Task: estimate the r²SCANh result for KMnS2 (P-1).
Answer: magnetic moment 0.00 μB/atom

Task: estimate the DD-r²SCANH with spin-orbit coupling result for CaYGaGeO6 (Pm).
Answer: excess of the least direct gap over the band gap by DD-r2SCANH 0.12 eV

Q: What does HSE06, as a correction to r²SCAN give for a (010)-oriented surface of CsAgF4 (cesium tetrafluoroargentate(III)) (Cmc2_1)?
A: The ionisation energy by HSE06 is 9.21 eV and the electron affinity by HSE06 is 5.22 eV.

Q: What does r2SCAN meta-GGA give for NaLuO2 (R-3m)?
A: The density is 7.31 g/cm³, the energy above competing phases is -141 meV/atom and the cohesive energy is 5.83 eV/atom.

Q: What does r2SCAN meta-GGA give for La2NS (P63/mmc)?
A: The computed band gap is 0.00 eV.

Q: What does r2SCAN meta-GGA give for Mn2Co2NiRhSn2 (R3m)?
A: The shear modulus is 80 GPa and the Young's modulus is 207 GPa.

Q: What does r²SCANh give for CuZn7Ta16O48 (C2/m) (remark: the magnetic order is undecided)?
A: The largest atomic moment is 0.77 μB and the magnetisation is 0.01 T.

Task: estimate the r²SCAN+rVV10 result for BaHgS2 (Pmc2_1).
Answer: density 6.01 g/cm³, energy above competing phases -24 meV/atom and cohesive energy 3.68 eV/atom
In experiments on it, the density is 5.92 g/cm³ (measured density).

Q: What does r2SCAN meta-GGA give for La3PrSi4O5N6 (P213)?
A: The formation energy is -2.38 eV/atom.

Task: estimate the r2SCAN meta-GGA result for Bi2MgO6 (magnesium bismuthate) (P-31m).
Answer: magnetic moment 0.00 μB/atom

Q: What does r²SCAN+rVV10 give for the (100) surface of SrCaGe (Pnma)?
A: The ionization potential is 2.31 eV.

Q: What does r²SCANh give for Na5InO4 (Pmmn)?
A: The magnetic moment is 0.00 μB/atom.

Task: estimate the r2SCAN meta-GGA result for B2 FeCo.
Answer: formation energy -0.22 eV/atom

Task: estimate the r2SCAN meta-GGA result for BaBe3O4 (P6_322).
Answer: bulk modulus 144 GPa

Task: estimate the r2SCAN meta-GGA result for SmNi3Ge3 (I4/mmm).
Answer: volume 15.1 Å³/atom
Experiment gives it a volume of 14.84 Å³/atom (diffraction).

Q: What does r2SCAN meta-GGA give for W7ReSi4 (C2)?
A: The shear modulus is 157 GPa and the Young's modulus is 402 GPa.